First-principles data

[DD-RSH-CAM] Ba(BrO3)2·H2O (C2/c, no. 15): calculated electronic band gap from the dielectric-dependent range-separated hybrid DD-RSH-CAM = 8.35 eV
[DD-RSH-CAM] Cu1 La3 S7 Si1 (P63, no. 173): calculated electronic band gap from the dielectric-dependent range-separated hybrid DD-RSH-CAM = 3.02 eV
[DD-RSH-CAM] Y6WO12 (R-3): calculated electronic band gap from the dielectric-dependent range-separated hybrid DD-RSH-CAM = 5.74 eV
[DD-RSH-CAM] double perovskite NaLa2TaO6: calculated electronic band gap from the dielectric-dependent range-separated hybrid DD-RSH-CAM = 6.98 eV
[DD-RSH-CAM] Sr2Pb3O8 (C2/m): calculated electronic band gap from the dielectric-dependent range-separated hybrid DD-RSH-CAM = 3.68 eV
[DD-RSH-CAM] 3R-silver indium oxide: calculated electronic band gap from the dielectric-dependent range-separated hybrid DD-RSH-CAM = 2.43 eV [experiment: band gap 1.92 eV (α, delafossite)]
[DD-RSH-CAM] aluminum phosphate (AlPO4) (P21, no. 4): calculated electronic band gap from the dielectric-dependent range-separated hybrid DD-RSH-CAM = 11.11 eV [experiment: AlPO4 (phase not stated): optical gap 8.1 eV]
[DD-RSH-CAM] tetracalcium trialuminate (Ca4Al6O13) (I-43m, no. 217), atoms: as cut: calculated electronic band gap from the dielectric-dependent range-separated hybrid DD-RSH-CAM = 7.98 eV
[DD-RSH-CAM] La3AgSiS7 (P63): calculated electronic band gap from the dielectric-dependent range-separated hybrid DD-RSH-CAM = 3.06 eV
[DD-RSH-CAM] Al3 N5 Sr3 (P-1, no. 2): calculated electronic band gap from the dielectric-dependent range-separated hybrid DD-RSH-CAM = 3.97 eV
[DD-RSH-CAM] Mg2Si (Fm-3m): calculated electronic band gap from the dielectric-dependent range-separated hybrid DD-RSH-CAM = 0.54 eV [experiment: band gap 0.77 eV (cubic)]
[DD-RSH-CAM] LaSi3N5 (P212121): calculated electronic band gap from the dielectric-dependent range-separated hybrid DD-RSH-CAM = 5.40 eV [experiment: optical gap 4.5 eV (as the onset of absorption, at an unstated temperature, by diffuse reflectance)]
[DD-RSH-CAM] palmierite-type strontium orthovanadate: calculated electronic band gap from the dielectric-dependent range-separated hybrid DD-RSH-CAM = 7.12 eV [experiment: band gap 3.45 eV (powder, 295 K, UV-visible diffuse reflectance)]
[DD-RSH-CAM] Na2SiTeO6 (R3): calculated electronic band gap from the dielectric-dependent range-separated hybrid DD-RSH-CAM = 7.58 eV
[DD-RSH-CAM] MgC2S2O6F6 (R-3): calculated electronic band gap from the dielectric-dependent range-separated hybrid DD-RSH-CAM = 12.73 eV
[DD-RSH-CAM] calcium metagermanate perovskite (Pnma, no. 62): calculated electronic band gap from the dielectric-dependent range-separated hybrid DD-RSH-CAM = 5.32 eV
[DD-RSH-CAM] MgAl2GeN4 (I-42m): calculated electronic band gap from the dielectric-dependent range-separated hybrid DD-RSH-CAM = 5.50 eV
[DD-RSH-CAM] orthorhombic magnesium germanium nitride: calculated electronic band gap from the dielectric-dependent range-separated hybrid DD-RSH-CAM = 4.89 eV [experiment: MgGeN2 (Pna21): band gap 4.28 eV (film, optical transmittance)]